Q: What does r2SCAN+rVV10 give for KEuGeS<sub>4</sub> (space group P2<sub>1</sub>, #4)?
A: The bulk modulus K is 24 GPa.

Q: What does DFT (r2SCAN) give for BaSrNi<sub>4</sub>Sn<sub>2</sub> (space group P-6m2, #187)?
A: The bulk modulus K is 67 GPa.

Task: estimate the DFT (r2SCAN) result for Ca<sub>8</sub>NiAu<sub>2</sub> (space group C2/m, #12).
Answer: bulk modulus K 28 GPa

Q: What does DFT (r2SCAN) give for Ca<sub>6</sub>Ge<sub>2</sub>ON (space group Fm-3m, #225)?
A: The bulk modulus K is 63 GPa.

Q: What does r2SCAN+rVV10 give for Ba4TeSe3 (space group Pmmm)?
A: The bulk modulus K is 38 GPa.

Q: What does DFT (r2SCAN) give for Y<sub>2</sub>Sc<sub>2</sub>Si<sub>2</sub>C (space group I4/mmm, #139)?
A: The bulk modulus K is 93 GPa.

Task: estimate the DFT (r2SCAN) result for Mg<sub>3</sub>Ni<sub>2</sub>Sn (space group Fd-3m, #227).
Answer: bulk modulus K 85 GPa

Q: What does r2SCAN+rVV10 give for Sb2S3 (space group C2/m)?
A: The bulk modulus K is 21 GPa.
Experiment gives Sb2S3 (Pnma) a bulk modulus of 27.2 GPa (300 K, synchrotron powder XRD).